Q: What does vdW-DF-cx give for CaRuO4 (I4_1/a) (biaxially strained by +0.5% in the (001) plane)?
A: The largest atomic spin magnetic moment is 0.928 μ_B.

Task: estimate the PET-OMat-S (machine-learned potential) result for HfZr2MoN4 (P3m1).
Answer: formation energy -1.33 eV per atom

Task: estimate the r2SCAN+rVV10 result for Co2LiSn (Fm-3m).
Answer: formation energy 0.12 eV per atom

Q: What does PET-OMat-S (machine-learned potential) give for tetra-auricupride (AuCu) (-2.4% axial strain in the [001] direction)?
A: The lowest zone-center optical phonon frequency (negative if imaginary) is 153.8 cm⁻¹.

Task: estimate the PBEsol+DMFT result for Pb2NiF6 (P-3) (on the lattice of Sn2NiF6).
Answer: maximum dynamically screened moment of a d shell in the paramagnetic state 1.934 μ_B and maximum instantaneous local moment of a d shell 1.951 μ_B

Task: estimate the r²SCAN result for V3S5Se (Cm).
Answer: mean density of states in a window of roughly ±0.2 eV centred on EF 0.497 states/eV per atom

Task: estimate the PBEsol result for BaS3 (P-42_1m) (biaxially strained by +0.5% in the (001) plane).
Answer: calculated electronic band gap 1.32 eV
When BaS3 (P-421m) is measured, the band gap is 2.51 eV (nanostructure, diffuse reflectance).

Q: What does r²SCAN give for Cd2Hg2ZnSe5 (Cm) (+1.5% equibiaxial strain in (001), other strain components zero)?
A: The calculated electronic band gap is 0.32 eV.